Calculated properties

| compound | space group | case | lab value | functional | remark | result |
|---|---|---|---|---|---|---|
| TcGaSi | #129 | - | - | r2SCAN | - | magnetic moment 0.00 μB per atom |
| Tl₂NiPdF₆ | #123 | transition: Néel | - | r2SCAN linear response, mean field | - | mean-field Néel temperature by linear response 823 K |
| Na3SbS4 | I-42m | - | - | r2SCAN+rVV10 | - | magnetic moment 0.00 μB per atom |
| Li2ZrN2 | P-3m1 | - | - | an optimally tuned hybrid with spin-orbit coupling | - | computed band gap 2.79 eV |
| YBr | C2/m | - | - | r2SCAN+D4 | - | largest atomic moment 0.13 μB; magnetisation 0.06 T; size of the spin polarisation at Fermi level 40 %; lead of parallel spins over the best other order 5 meV per magnetic atom |
| Ta₅Co₃Sn₄ | #215 | - | - | r2SCAN | - | magnetic moment 0.08 μB per atom |
| EuRe₂B₆ | #65 | - | - | PBE | - | density 10.33 g/cm³; energy above competing phases 96 meV/atom; cohesive energy 6.47 eV/atom; states at Fermi level 0.24 per eV per atom |
| Ba₃FeIrO₇ | #107 | - | - | r2SCAN+U | - | volume 14.7 Å³ per atom |
| Ca₆Bi₂O₉ | #3 | - | - | r2SCAN | - | magnetic moment 0.00 μB per atom |
| Rb₂Au₃ | #71 | - | volume = 28.51 Å³/atom (diffraction) | r2SCAN | - | volume 29.2 Å³ per atom |
| Sr₂VO₃Cl | #129 | - | - | r2SCAN+rVV10 | - | density 4.75 g/cm³; energy above competing phases -10 meV/atom; cohesive energy 5.65 eV/atom; states at Fermi level 0.35 per eV per atom |
| Tm₂Ir₅B₄ | #69 | - | - | r2SCAN | - | density 14.97 g/cm³; energy above competing phases -31 meV/atom; states at Fermi level 0.28 per eV per atom |
| YNi₂B₂C | #139 | - | - | r2SCAN | - | density 6.18 g/cm³; energy above competing phases -28 meV/atom; cohesive energy 6.13 eV/atom; states at Fermi level 0.55 per eV per atom |
| VMoO₅ | #85 | - | volume = 13.30 Å³/atom (diffraction) | r2SCAN+rVV10 | - | volume 12.7 Å³ per atom |
| Co2IBr2Cl | P2221 | - | - | r2SCAN+U+rVV10 | - | magnetic moment 0.00 μB per atom |
| Sr₂BN₂(N₃) | #187 | - | - | r2SCAN | - | volume 18.1 Å³ per atom |
| HBO2 | P212121 | - | HBO2 (P21/c): volume = 8.87 Å³/atom (diffraction) | r2SCAN | - | volume 7.0 Å³ per atom |
| GeNb₂O₆ | #15 | - | - | r2SCAN | - | formation energy -2.53 eV per atom |
| Sm₃Pd₂Sn₃ | #63 | - | - | PBE | - | volume 24.8 Å³ per atom |
| Cs₃W₂Cl₉ | #160 | - | - | r2SCAN+U+rVV10 | - | density 4.46 g/cm³ |
| Fe₃GeTe₂ | #194 | - | density = 7.3 g/cm³ (hexagonal, calculated from X-ray cell) | r2SCAN+rVV10 | - | density 7.05 g/cm³; energy above competing phases 18 meV/atom; cohesive energy 4.05 eV/atom; states at Fermi level 0.38 per eV per atom |
| SrAuTeF | #67 | - | - | r2SCAN+rVV10 | - | formation energy -2.09 eV per atom |
| FeVMoO₇ | #14 | - | FeVMoO7 (P-1): volume = 14.30 Å³/atom (153 K, diffraction) | r2SCAN+U | - | volume 19.1 Å³ per atom |
| PbMn2O4 | C2221 | - | - | r2SCAN+U+rVV10 | - | density 7.40 g/cm³; energy above competing phases 63 meV/atom |
| KLaSe4 | P4/nbm | - | - | PBE | - | computed least direct gap 1.32 eV |
| Cs₂ZrF₆ | #164 | - | - | PBE0 | - | computed least direct gap 10.06 eV; density 4.23 g/cm³; energy above competing phases -38 meV/atom |
| Mn₅Rh₄Te₄ | #215 | - | - | r2SCAN+rVV10 | the magnetic order is undecided | largest atomic moment 4.05 μB; magnetisation 0.65 T; size of the spin polarisation at Fermi level 57 %; lead of parallel spins over the best other order -58.2 meV per magnetic atom |
| ordered Rb₀.₅K₀.₅Te | #187 | - | - | r2SCAN | - | volume 45.8 Å³ per atom |
| TlFeO₃ | #62 | - | - | r2SCAN | - | density 9.00 g/cm³; energy above competing phases 45 meV/atom; cohesive energy 4.24 eV/atom |
| ZnMnO₂ | #31 | - | - | r2SCAN+U | - | density 5.03 g/cm³; energy above competing phases 14 meV/atom |
| TlGa2ClF6 | Cm | - | - | r2SCAN | - | formation energy -2.53 eV per atom |
| RbFeO(SO₄) | #4 | - | - | r2SCAN, from the elastic constants | - | longitudinal sound speed of a polycrystal 3.58 km/s; shear sound speed of a polycrystal 2.06 km/s; Debye temperature from the elastic constants 261 K |